- ScGaMgO₄ (scandium gallium magnesium oxide) (space group R3m), +1.5% biaxial strain in the (10-10) plane: PET-MAD-S 1.6 (machine-learned potential) V/N 11.4 Å3/atom
- ordered W₀.₂₅Mo₀.₇₅Te₂ (space group Imm2), -1% biaxial strain in the (010) plane: r2SCAN+rVV10 direction-averaged hole mass mh (harmonic mean) 0.647 mₑ
- cubic manganese(III) oxide, -0.75% uniaxial strain along [001]: DFT-PBEsol net magnetization 1.60 μ_B/atom
- CaF2-type cobalt disilicide: WC D(E) averaged from about 0.2 eV below to about 0.2 eV above EF 0.339 states/eV per atom, Fermi velocity averaged over the Fermi surface 7.551 10⁵ m/s
- huebnerite manganese tungstate, spins ferromagnetic: PBE+U V/N 12.1 Å3/atom [observed: MnWO4 (P2/c): volume 11.53 Å³/atom (diffraction)]
- SnGeBi4Te8, sheet: DFT-HSE06 valence band maximum below the vacuum level 5.29 eV
- W2MnGa12 (space group Cm): DFT-PBE lattice constant a 5.252 angstrom, cell parameter along the b axis 17.93 angstrom, c 5.242 angstrom, conventional unit cell angle β 100.7 °
- ordered Zr₀.₅Hf₀.₅Si (space group P2₁/m): PET-MAD-S 1.6 (machine-learned potential) modulus of rigidity (Hill average) 90.34 GPa, Young's modulus (Voigt–Reuss–Hill average) 221.5 GPa
- AgYO₂ (silver yttrium oxide) (space group R3̄m): DFT-PBE (remark: doubtful: the cell is unstable against strain in DFT) elastic stiffness c11 212.9 GPa, elastic stiffness c12 89.77 GPa, elastic stiffness c13 62.58 GPa, elastic stiffness c33 107.1 GPa, elastic stiffness c44 -12.08 GPa
- TiGeO₄ (space group Cmmm), on the lattice of HfGeO4: HSE03 calculated VBM–CBM gap 2.27 eV
- Sn2F3I (space group Cmcm), -0.5% uniaxial strain along [100]: HSE06@PBE calculated VBM–CBM gap 2.93 eV
- ZrSn₂TiO₈ (zirconium tin titanium oxide) (space group I4̄): rigid-ion Morse (force field) softest optical mode frequency at q = 0 (negative if unstable) -68.38 cm^-1
- Ag-In-Sn compound AgInSn₂ (space group P6̄m2), -3% uniaxial strain along [11-20]: PET-OMat-S (machine-learned potential) energy difference ΔE with respect to the unstrained lattice -0.833 meV atom⁻¹, uniaxial stress (+ tensile, − compressive) 0.311 GPa
- TlAlF4 (space group C2/c): rSCAN (remark: doubtful: it includes the strain energy of another functional's geometry) E_form -3.25 eV atom⁻¹
- RuNbN₂ (ruthenium niobium nitride) (space group P3m1): PET-OMAD-S (machine-learned potential) V/N 12.3 Å3/atom
- GaP (space group P63/mmc): GFN1-xTB (tight binding) V/N 18.9 Å3/atom [observed: GaP (F-43m): volume 20.24 Å³/atom (diffraction)]